Simulation summary

Compound; Symmetry; Theory; Remark; Result; measured
NaFe₂F₆; C2, No. 5; r2SCAN+U; -; "maximum on-site magnetic moment 4.07 μB; magnetization 0.11 T; E(lowest non-FM order) − E(FM) -53 meV per magnetic atom"; -
Rb₃Np₄O₁₃; Cmcm, No. 63; DFT (r2SCAN); -; "maximum on-site magnetic moment 1.62 μB; magnetization 0.00 T; E(lowest non-FM order) − E(FM) -8.5 meV per magnetic atom"; -
Eu₄BrCl₆F; Pmn2₁, No. 31; r2SCAN+rVV10; -; "maximum on-site magnetic moment 6.82 μB; magnetization 1.16 T; E(lowest non-FM order) − E(FM) 2 meV per magnetic atom"; -
K₃FeO₄; Pnma, No. 62; r2SCAN+U; the magnetic order is undecided; "maximum on-site magnetic moment 2.29 μB; magnetization 0.26 T; E(lowest non-FM order) − E(FM) 1 meV per magnetic atom"; -
CeGdSc₂O₆; Pmc2₁, No. 26; r2SCAN+U; the magnetic order is undecided; "maximum on-site magnetic moment 6.86 μB; magnetization 0.00 T; E(lowest non-FM order) − E(FM) 0.0 meV per magnetic atom"; -
NiFe₂F₆; C2/m, No. 12; r2SCAN+U; -; "maximum on-site magnetic moment 3.46 μB; magnetization 0.63 T; E(lowest non-FM order) − E(FM) -11 meV per magnetic atom"; -
cubic perovskite BaVO₃; -; DFT (r2SCAN); -; "maximum on-site magnetic moment 0.87 μB; magnetization 0.19 T; absolute value of the spin polarization at EF 100 %; E(lowest non-FM order) − E(FM) 12.9 meV per magnetic atom"; -
NiSnF₆; R-3, No. 148; r2SCAN+rVV10; -; "maximum on-site magnetic moment 1.73 μB; magnetization 0.00 T; E(lowest non-FM order) − E(FM) -2 meV per magnetic atom"; -
titanite-type MnSi₂O₅; -; hybrid DFT (HSE06); -; "maximum on-site magnetic moment 4.18 μB; magnetization 0.00 T; E(lowest non-FM order) − E(FM) -3 meV per magnetic atom"; -
Rb₂HgNiCl₆; I4/mmm, No. 139; hybrid DFT (HSE06); -; "maximum on-site magnetic moment 1.68 μB; magnetization 0.00 T; E(lowest non-FM order) − E(FM) -34 meV per magnetic atom"; -
ScAl₂Cr₃S₈; R-3m, No. 166; DFT (r2SCAN); -; "maximum on-site magnetic moment 3.18 μB; magnetization 0.47 T; absolute value of the spin polarization at EF 78 %; E(lowest non-FM order) − E(FM) 9 meV per magnetic atom"; -
CrCoB₈; P2₁2₁2, No. 18; DFT (r2SCAN); -; "maximum on-site magnetic moment 0.93 μB; magnetization 0.00 T; absolute value of the spin polarization at EF 0.0 %; E(lowest non-FM order) − E(FM) -11 meV per magnetic atom"; -
InCrO3; Pnma; r2SCAN+rVV10; -; "maximum on-site magnetic moment 2.37 μB; magnetization 0.00 T; E(lowest non-FM order) − E(FM) -25 meV per magnetic atom"; ordered moment 2.5 μB (for Cr, 1.5 K, neutron powder diffraction)
AlCmO₃; Pnma, No. 62; DFT (r2SCAN); -; "maximum on-site magnetic moment 6.42 μB; magnetization 0.00 T; E(lowest non-FM order) − E(FM) -13.6 meV per magnetic atom"; -
Gd₂AuScO₆; P-1, No. 2; DFT (r2SCAN); -; "maximum on-site magnetic moment 6.85 μB; magnetization 0.00 T; E(lowest non-FM order) − E(FM) -3 meV per magnetic atom"; -
Sr2NiTaO6; R-3; DFT (r2SCAN); -; "maximum on-site magnetic moment 1.54 μB; magnetization 0.00 T; E(lowest non-FM order) − E(FM) -3 meV per magnetic atom"; -
Fe₃Sn; Pm-3m, No. 221; DFT (r2SCAN); -; "maximum on-site magnetic moment 2.80 μB; magnetization 1.64 T; absolute value of the spin polarization at EF 14 %; E(lowest non-FM order) − E(FM) 88 meV per magnetic atom"; Fe3Sn (P63/mmc): ordered moment 2.2 μB (for Fe, saturation magnetisation), saturation magnetisation 1.48 T (300 K)
Cr₇Mo₂N₁₀; P2/m, No. 10; DFT (r2SCAN); -; "maximum on-site magnetic moment 2.37 μB; magnetization 0.00 T; absolute value of the spin polarization at EF 0.0 %; E(lowest non-FM order) − E(FM) -222 meV per magnetic atom"; -
MnScO3; R3; DFT (r2SCAN); -; "maximum on-site magnetic moment 3.84 μB; magnetization 0.86 T; E(lowest non-FM order) − E(FM) 2.4 meV per magnetic atom"; MnScO3 (hexagonal, P63cm): ordered moment 4 μB (for Mn, 4.2 K, approximate)
Ni₁₁Fe₄S₁₆; P-3m1, No. 164; DFT (r2SCAN); -; "maximum on-site magnetic moment 3.44 μB; magnetization 0.21 T; absolute value of the spin polarization at EF 99 %; E(lowest non-FM order) − E(FM) -114 meV per magnetic atom"; -
KNiCrF₆; F-43m, No. 216; DFT-PBE; -; "maximum on-site magnetic moment 2.43 μB; magnetization 0.47 T; E(lowest non-FM order) − E(FM) 20 meV per magnetic atom"; -
Nd₄Cu₃MoO₁₂; Pmn2₁, No. 31; DFT (r2SCAN); 4f moments left out; "maximum on-site magnetic moment 0.58 μB; magnetization 0.04 T; E(lowest non-FM order) − E(FM) -58 meV per magnetic atom"; -
Fr₄MnO₄F; P2₁/m, No. 11; r2SCAN+U; -; "maximum on-site magnetic moment 1.54 μB; magnetization 0.00 T; E(lowest non-FM order) − E(FM) -1 meV per magnetic atom"; -
CuVF6; P21/c; r2SCAN+U+rVV10; -; "maximum on-site magnetic moment 0.87 μB; magnetization 0.00 T; E(lowest non-FM order) − E(FM) -47 meV per magnetic atom"; -
Sr₂FeTaO₆; P4/mbm, No. 127; r2SCAN+U; -; "maximum on-site magnetic moment 3.90 μB; magnetization 0.00 T; E(lowest non-FM order) − E(FM) -228 meV per magnetic atom"; -
VWO₄; C2/m, No. 12; r2SCAN+rVV10; -; "maximum on-site magnetic moment 1.38 μB; magnetization 0.37 T; absolute value of the spin polarization at EF 100 %; E(lowest non-FM order) − E(FM) 14 meV per magnetic atom"; -
NdMn2Ge2; I4/mmm; DFT (r2SCAN); 4f moments left out; "maximum on-site magnetic moment 3.64 μB; magnetization 0.00 T; absolute value of the spin polarization at EF 0.0 %; E(lowest non-FM order) − E(FM) -76 meV per magnetic atom"; ordered moment 2.7 μB (for Mn, 2 K, neutron diffraction), saturation moment per atom 1.2 μB (ThCr2Si2 type, powder, 4.2 K, at 20 kOe, Faraday method)
Cs₂CuF₆; I4/mmm, No. 139; DFT (r2SCAN); the magnetic order is undecided; "maximum on-site magnetic moment 0.52 μB; magnetization 0.07 T; E(lowest non-FM order) − E(FM) 0.0 meV per magnetic atom"; -
BaCr2Te4; P21/m; DFT (r2SCAN); the magnetic order is undecided; "maximum on-site magnetic moment 3.20 μB; magnetization 0.30 T; E(lowest non-FM order) − E(FM) 0.0 meV per magnetic atom"; -
GdMg4Rh5; P4/m; DFT (r2SCAN); -; "maximum on-site magnetic moment 7.02 μB; magnetization 0.52 T; absolute value of the spin polarization at EF 1 %; E(lowest non-FM order) − E(FM) 2 meV per magnetic atom"; -
RbCrCl₃; P2₁/c, No. 14; r2SCAN+rVV10; -; "maximum on-site magnetic moment 3.38 μB; magnetization 0.00 T; E(lowest non-FM order) − E(FM) -6 meV per magnetic atom"; -
FeSi(PO4)2; C2/m; r2SCAN+U; -; "maximum on-site magnetic moment 3.40 μB; magnetization 0.00 T; E(lowest non-FM order) − E(FM) 0.0 meV per magnetic atom"; -